Calculated properties

Q: What does GFN1-xTB (tight binding) give for hexagonal diamond Si (P63/mmc) (remark: without LO-TO splitting)?
A: The ω_max(Γ) is 439 cm^-1.
Measurements on it find a highest zone-centre phonon of 516 cm⁻¹ (4-layer polytype, powder, Raman at room temperature).

Q: What does GGA-PBEsol give for Al₄SbAs₃ (Amm2, #38) (remark: without LO-TO splitting)?
A: The ω_max(Γ) is 371 cm^-1.